Simulation summary

Task: estimate the DFT-PBEsol result for SrScAgTe3 in #12.
Answer: cell volume per atom 28.8 Å³/atom

Task: estimate the DFT-r2SCAN result for ordered Sn1.5GeSi0.5N4 in #160 (uniaxial strain ∥ [1-100]: +0.5%).
Answer: cell volume per atom 11.3 Å³/atom

Q: What does DFT-r2SCAN give for Sr2PtAuGa12 in #139 (ε_biax = +2% in the (100) plane)?
A: The cell volume per atom is 20.2 Å³/atom.

Task: estimate the DFT-r2SCAN result for Y4Au3Zn in #123.
Answer: cell volume per atom 22.9 Å³/atom

Q: What does DFT-r2SCAN give for V6Ga2C in #139 (ε_biax = -1.5% in the (100) plane)?
A: The cell volume per atom is 12.7 Å³/atom.

Task: estimate the DFT-r2SCAN result for ordered HgGeP0.5As1.5 in #1 (C2-type order, 50% pairs of dissimilar atoms).
Answer: cell volume per atom 24.6 Å³/atom

Task: estimate the DFT (LDA) result for MgNi2 in #227.
Answer: cell volume per atom 12.2 Å³/atom
Experiment gives MgNi2 (P63/mmc) a volume of 13.29 Å³/atom (diffraction).

Task: estimate the BEEF-vdW result for HfSnTe4 in #164 (under 8 GPa).
Answer: cell volume per atom 27.3 Å³/atom